Al4Ga3Ba2Ge (P-4m2); PET-MAD-S 1.6 (machine-learned potential); atomic volume 22.7 Å³/atom
C11H8BrN3O (P-1), at 2 GPa; HSE06+D3; atomic volume 9.6 Å³/atom; vs measured: C11H8BrN3O (P-1) at ambient pressure: volume = 10.68 Å³/atom (120 K, diffraction)
Sc6As4TeS (C2/m), +1% uniaxial strain along [001]; r2SCAN meta-GGA; atomic volume 20.9 Å³/atom
TiW3Zr2C6 (P4mm), +2% biaxial strain in the (100) plane; PET-OMat-S (machine-learned potential); atomic volume 11.5 Å³/atom
Bi2Ba (C2/m); BLYP; atomic volume 44.2 Å³/atom
Sn3Mg4GeAs8 (P1), +1% uniaxial strain along [001]; PET-OMat-S (machine-learned potential); atomic volume 28.0 Å³/atom
In4Au3CuLa2 (P-4m2); PET-MAD-S 1.6 (machine-learned potential); atomic volume 23.2 Å³/atom
NbU2 (I4/mmm); r2SCAN meta-GGA; atomic volume 19.6 Å³/atom
ScCsS2 (P63/mmc), at 1 GPa; r2SCAN meta-GGA; atomic volume 25.4 Å³/atom
LaCdAg3Si2 (Amm2); SevenNet-l3i5 (machine-learned potential); atomic volume 20.0 Å³/atom
InGe2Te3 (Immm), +1.5% biaxial strain in the (001) plane; DFT (PBEsol); atomic volume 27.4 Å³/atom
ε-TaN (P-62m); AM05; atomic volume 11.2 Å³/atom; vs measured: volume = 11.34 Å³/atom (diffraction)
CuAlSnSe4 (Imma); MACE-MPA-0 (machine-learned potential); atomic volume 22.7 Å³/atom
VMoP2 (P3m1); r2SCAN meta-GGA; atomic volume 13.9 Å³/atom
PtSnHfTe6 (P3m1), at 4.5 GPa; r²SCAN+D3(BJ); atomic volume 26.6 Å³/atom
Nb3TaAs2N2 (Cm), at 4.5 GPa; DFT (PBEsol); atomic volume 13.5 Å³/atom
Zr3TaGa2C2 (P-3m1); DFT (PBEsol); atomic volume 15.9 Å³/atom
PtAg9 (Pmmm); HSE06 hybrid DFT; atomic volume 17.4 Å³/atom
Zn4S2SeTe (Ama2); PET-OMAD-S (machine-learned potential); atomic volume 22.1 Å³/atom
CaSrP4 (C2); DFT (PBEsol); atomic volume 21.2 Å³/atom
Ir2PdSi2 (P-3m1); optB88-vdW; atomic volume 15.1 Å³/atom
In3Sb2Te (P63/mmc); DFT (PBEsol); atomic volume 28.1 Å³/atom
CoCu2S3 (Pmmn), +0.5% uniaxial strain along [001]; DFT (PBEsol); atomic volume 17.5 Å³/atom
RuUB4 (Cmmm), +3% uniaxial strain along [001]; r²SCAN+rVV10; atomic volume 10.1 Å³/atom
Ca4Sb2S (I-42d), -0.5% biaxial strain in the (001) plane; r2SCAN meta-GGA; atomic volume 28.3 Å³/atom
ScCa2AsO6 (Fm-3m); r2SCAN meta-GGA; atomic volume 11.4 Å³/atom
WCa3O6 (Fm-3m), at 3 GPa; PET-MAD-S 1.6 (machine-learned potential); atomic volume 13.3 Å³/atom; vs measured: WCa3O6 (P21/c) at ambient pressure: volume = 12.91 Å³/atom (diffraction)
VTi4Ge3 (I4/mcm), +1.2% uniaxial strain along [110]; r2SCAN meta-GGA; atomic volume 15.5 Å³/atom
Al3PtNb2 (R-3m); HSE06 hybrid DFT; atomic volume 15.5 Å³/atom
GaSr2Se4 (P21/c); r2SCAN meta-GGA; atomic volume 27.9 Å³/atom
OsBa2P2 (I4/mmm), at 2 GPa; r2SCAN meta-GGA; atomic volume 29.6 Å³/atom
SnGe2STe2 (Imm2); r2SCAN meta-GGA; atomic volume 27.4 Å³/atom